DFT results

Compound  Symmetry  Method  Result  experiment
Cs2Hg2Te3  C2/m  DFT (PBEsol)  ΔHf -0.55 eV atom⁻¹  -
CsNa2Sb  Fm-3m, #225  HSEsol  calculated minimum vertical band gap 1.420 eV; direction-averaged hole mass mh (harmonic mean) 0.249 m₀  -
Ba3Nb2TiO9  P-3m1, #164  DFT (r2SCAN)  volume per atom 13.4 Å^3/atom  -
MgCd4S3Te2  R3m  DFT (PBEsol)  ΔHf -0.57 eV atom⁻¹  -
RbEuSe2  R-3m  PBEsol+SOC  calculated E_gap 0.00 eV  -
Cr2Fe5Pd3  P2/m  PBEsol+DMFT  largest paramagnetic-state d-shell local moment at long times 2.886 μ_B; maximum short-time (τ = 0) d-shell moment 3.392 μ_B  -
antiperovskite Ba3SnO  Pm-3m  MACE-MPA-0 (machine-learned potential)  volume per atom 33.2 Å^3/atom  volume 32.34 Å³/atom (diffraction)
ordered Ta0.2Nb0.8W  P4/mmm, #123  PET-MAD-S 1.6 (machine-learned potential)  volume per atom 17.0 Å^3/atom  -